Computed values

## lanthanum silver oxide LaAg₃O₄ (space group Pm3̄n)
AM05 results
atomic volume: 14.0 Å^3/atom

## Cu-Ag-Sn compound Cu₂Ag₃Sn (space group Cmmm)
HSE06 results
atomic volume: 16.7 Å^3/atom

## gallium sulfide GaS (space group R3̄m), uniaxially strained by +1.2% along [112̄0]
r²SCAN+D3(BJ) results
atomic volume: 21.6 Å^3/atom
measured: unstrained GaS (P63/mmc): volume 21.57 Å³/atom (diffraction)

## lead zinc selenide Pb₄Zn₃Se₇ (space group R3m)
PBEsol results
atomic volume: 23.7 Å^3/atom